{"formula": "(11-20)-oriented Ac1 Cs1 S2 surface", "sg": "R-3m", "case": "8.9 Å film", "xc": "r²SCAN", "electron affinity χ [eV]": 1.36}
{"formula": "Cd9 S1 Se3 Te5", "sg": "P31m", "case": "close pair", "xc": "HSE", "cell parameter a [Å]": 7.773, "lattice parameter c [Å]": 22.01, "shortest S–S distance [Å]": 4.488}
{"formula": "beta′-MoO3", "case": "lutetium-for-molybdenum substitution (site 1 of 2), 1 in 8", "xc": "vdW-DF2", "remark": "doubtful: it includes the strain energy of another functional's geometry", "energy of substitution [eV]": 1.63}
{"formula": "MgZnO2", "sg": "P-4m2", "case": "(100) surface, 11.3 Å film", "xc": "HISS", "theoretical lowest direct bandgap [eV]": 4.402, "expt.": "MgZnO2 (alloy, P63mc): band gap 4.5 eV (film)"}
{"formula": "Cu2 Ga1 Ge1 La1", "sg": "I4mm", "xc": "rev-vdW-DF2", "density of states within about 0.4 eV of the Fermi energy [states/eV per atom]": 0.400}
{"formula": "(100)-oriented As2 Pd1 Zr1 surface", "sg": "P4/nmm", "case": "5.8 Å film", "xc": "r²SCAN", "work function φ [eV]": 4.53}
{"formula": "MgZn5S3Te3", "sg": "P3m1", "case": "neutral Zn-on-Te antisite (site 3 of 3), 36-atom cell", "xc": "HSE", "theoretical largest energy gap near the Fermi level [eV]": 0.253, "theoretical HOMO-LUMO gap [eV]": 0.000, "net μ_spin per cell [Bohr magnetons]": 1.986, "maximum site-projected spin moment [Bohr magnetons]": 0.234}
{"formula": "Zr2TaSe6", "sg": "R-3", "case": "sheet, 1 layer", "xc": "r2SCAN+rVV10+SOC", "ΔHf [eV/atom]": -1.24}
{"formula": "Ag2 Au1 Pt1", "sg": "C2/m", "xc": "EAM (force field)", "shear modulus (VRH average) [GPa]": 41.19, "isotropic Young's modulus in the Voigt–Reuss–Hill (VRH) scheme [GPa]": 113.5, "VRH Poisson's ratio": 0.378, "polycrystalline P-wave velocity [km/s]": 3.643, "transverse elastic wave velocity in the polycrystal [km/s]": 1.616, "Debye temperature from elastic constants [K]": 215.5}
{"formula": "In1 Te4 Y5", "case": "thin (001)-oriented layer, about 9 Å thick (on the ordered crystal's own axes), with Al for the outermost In", "xc": "HSE", "work function φ [eV]": 3.10}
{"formula": "Rh1 Si3 Y2", "sg": "P6_3/mmc", "case": "lutetium-for-yttrium substitution (next to 12 Si), 1 in 8", "xc": "r2SCAN+SOC", "energy of substitution [eV]": 0.34}
{"formula": "ordered In0.5Al0.5N", "sg": "Pmn2_1", "case": "neutral missing nitrogen atom (site 3 of 4), 32-atom cell", "xc": "GGA-PBEsol", "remark": "doubtful", "net μ_spin per cell [Bohr magnetons]": 0.499, "maximum site-projected spin moment [Bohr magnetons]": 0.017}